Simulation summary

When CrB-type tantalum monoboride ((001) plane strained biaxially by -0.5%) is calculated with SOGGA, the atomic volume is 11.0 Å3/atom. Measurements on unstrained TaB (Cmcm) find a volume of 11.21 Å³/atom (diffraction).

We ran r2SCAN+rVV10 on Hf₂MnFeIr₂Al₂ in P4̄m2 (remark: doubtful) and found that its Voigt–Reuss–Hill shear modulus is 66.43 GPa, its Young's modulus (Voigt–Reuss–Hill average) is 177.2 GPa, its single-crystal elastic constant C11 is 297.6 GPa, its single-crystal elastic constant C12 is 77.63 GPa, its single-crystal elastic constant C13 is 159.2 GPa and its single-crystal elastic constant C33 is 213.2 GPa.

When VIrRhCo in Pmmm (pressure: 4 GPa) is calculated with AM05, the atomic volume is 12.3 Å3/atom.

We ran HSE06 hybrid DFT on MoRhNi2 in P4/mmm and found that its atomic volume is 12.4 Å3/atom.

We ran DFT-LDA on CaYPt₂Ga in Imm2 and found that its density of states within about 0.2 eV of the Fermi energy is 0.657 states/eV per atom.

When Nb2PtCo3 in R-3m (+2% uniaxial strain along [1-100]) is calculated with HSE06 hybrid DFT, the density of states within about 0.2 eV of the Fermi energy is 0.521 states/eV per atom.

When CO2 in R-3c is calculated with DSH, the computed band gap is 12.22 eV.

When AlB₂N₂P in P3m1 is calculated with HSE06 hybrid DFT, the computed minimum direct band gap is 1.869 eV.

When NbNi₂Fe in P4/mmm is calculated with HSE06 hybrid DFT, the magnetic moment is 0.54 μ_B/atom.

We ran GGA-PBEsol on Cs2LiNF6 in Fm-3m and found that its atomic volume is 14.8 Å3/atom.

When Tl2NaSmCl6 in Fm-3m is calculated with SCAN+rVV10, the magnetic moment is 0.50 μ_B/atom.

When Co₂ZrSi₂ in I4/mmm (-3% [100] uniaxial strain) is calculated with mBEEF, the atomic volume is 12.8 Å3/atom.

When ZnIn2GeAs4 in I-42m is calculated with HSE06 hybrid DFT, the electron band mass is 0.04 m_0.

When La₂Pt₈NiPd in P6/mmm ((101̄0) plane strained biaxially by -1%) is calculated with HSE06 hybrid DFT, the density of states within about 0.4 eV of the Fermi energy is 0.535 states/eV per atom.

When Au₃InSn₂ in P4mm is calculated with r2SCAN+rVV10, the formation energy from the elements is -0.03 eV per atom.

When Pd7PbP2 in I4/mmm (-1.2% biaxial strain in the (001) plane) is calculated with r2SCAN meta-GGA, the cell parameter a is 3.952 Å, the lattice constant c is 20.17 Å, the density is 10.69 g/cm³, the ⟨d_NN⟩ is 2.484 Å, the shortest Pb–neighbor distance in the first coordination shell is 2.794 Å and the maximum first-shell bond length around lead is 2.967 Å.

When AlB₅N₆ in P3m1 ((101̄0) plane strained biaxially by -3.6%) is calculated with r2SCAN meta-GGA, the lattice constant c is 12.67 Å, the density is 3.661 g/cm³, the ⟨d_NN⟩ is 1.530 Å, the shortest N–neighbor distance in the first coordination shell is 1.483 Å, the maximum first-shell bond length around nitrogen is 1.627 Å and the relative change in the (101̄0) interplanar spacing is 1.178 %.

When KNdO2 in R-3m is calculated with GGA-PBEsol, the density is 5.293 g/cm³, the ⟨d_NN⟩ is 2.474 Å, the cell parameter a is 3.557 Å, the lattice constant c is 18.50 Å and the ⟨d_NN⟩ (Nd site, 6-fold coordination) is 2.364 Å. In experiments on it, the density is 5.16 g/cm³ (α-NaFeO2 type, X-ray density) and a = 3.59, c = 18.65 Å (α-NaFeO2 type, X-ray powder diffraction).

When MnV₅B₈ in C2 ((100) plane strained biaxially by -1%) is calculated with TASK (remark: doubtful), the magnetic moment is 0.20 μ_B/atom.

When MnCo₂Al₂Ga₂ in P4̄m2 is calculated with GGA-PBEsol, the atomic volume is 12.9 Å3/atom.

When Sb₂Se₂Te in R3̄m (+2% [0001] uniaxial strain, lateral dimensions fixed) is calculated with r2SCAN+D3(BJ), the E_strained − E_unstrained is 1.197 meV/atom and the applied uniaxial stress (σ > 0 for tension) is 0.631 GPa.

When NbTi2Si3C6 in P3m1 is calculated with r2SCAN meta-GGA, the cell parameter a is 3.202 Å, the lattice constant c is 16.13 Å, the density is 4.000 g/cm³ and the ⟨d_NN⟩ is 1.938 Å.

When copper(II) titanate in Pnma is calculated with GGA-PBEsol, the density of states within about 0.4 eV of the Fermi energy is 0.538 states/eV per atom, the electron spin polarization in an energy window around E_F is -64.26 % and the largest on-site spin moment is 0.572 μB.

When MgSiAsP in C2 (ordered C2 structure) is calculated with r2SCAN meta-GGA, the reciprocal of the direction-averaged inverse hole effective mass is 0.330 m_0 and the ΔE relative to the I212121 configuration is 0.499 meV/atom.

We ran rSCAN on In3Al5PAs7 in Pm and found that its computed minimum direct band gap is 1.529 eV.

We ran PBEsol+D3(BJ) on CaLaGa₄ in F4̄3m and found that its density of states within about 0.2 eV of the Fermi energy is 0.564 states/eV per atom.

When V₄Pd₄AgAu₃ in C2 ((001) plane strained biaxially by -0.5%) is calculated with GGA-PBEsol (remark: doubtful), the atomic volume is 14.6 Å3/atom.

We ran GGA-PBEsol on SrGe₂Te₃ in Immm and found that its computed band gap is 0.76 eV.

We ran r2SCAN+SOC on C₆H₆Te₆ in P2₁/c (remark: doubtful: it includes the strain energy of another functional's geometry) and found that its formation energy from the elements is 0.29 eV per atom.

We ran GGA-PBEsol on MgBeCd₄S₆ in Cm and found that its reciprocal of the direction-averaged inverse hole effective mass is 0.478 m_0.

When HfPtGe in P6̄2m is calculated with GGA-PBEsol, the atomic volume is 16.6 Å3/atom.

We ran r2SCAN meta-GGA on double perovskite LiLa₂RuO₆ (+2% [100] uniaxial strain, lateral dimensions fixed) and found that its largest on-site spin moment is 2.025 μB, its E_strained − E_unstrained is 2.771 meV/atom and its applied uniaxial stress (σ > 0 for tension) is 4.029 GPa. In the lab, unstrained LiLa2RuO6 (P21/c) shows an ordered moment of 2.2 μB (powder, for Ru, neutron diffraction).